CaMnIn5 [P4/mmm], neutral In vacancy (12-fold site), 28-atom cell, from the pure elements; DFT-r2SCAN; defect formation enthalpy ΔHf 0.77 eV
cubic CoCuAl2 [Fm-3m], (110) slab, 6.1 Å film; r2SCAN+rVV10; surface energy γ 1.81 J/m²
tetragonal Mg5Cd3S8 [P-4]; DFT-PBEsol; computed maximum gap around the Fermi energy 2.360 eV; computed energy gap between occupied and unoccupied states 2.360 eV
tetragonal LiO [P42/mnm], V_O⁰ center, 32-atom cell; DFT-PBEsol; computed maximum gap around the Fermi energy 3.124 eV; computed energy gap between occupied and unoccupied states 3.124 eV; vs expt.: undoped LiO (P63/mmc): optical gap = 3.0 eV (powder, 295 K, UV/Vis diffuse reflectance)
monoclinic Ni2Zr3Ge4 [C2/m]; DFT-PBEsol; bulk elastic modulus 148 GPa
rhombohedral MgHfAs2 [R-3m], (11-20) slab, 5.7 Å film; SevenNet-l3i5 (machine-learned potential); surface energy γ 1.03 J/m²
ScMnS2 [P4/mmm]; DFT-r2SCAN; net magnetization 1.10 Bohr magnetons per atom
orthorhombic In5P2AsSb2 [Imm2]; DFT-r2SCAN; cell volume per atom 29.8 Å³ per atom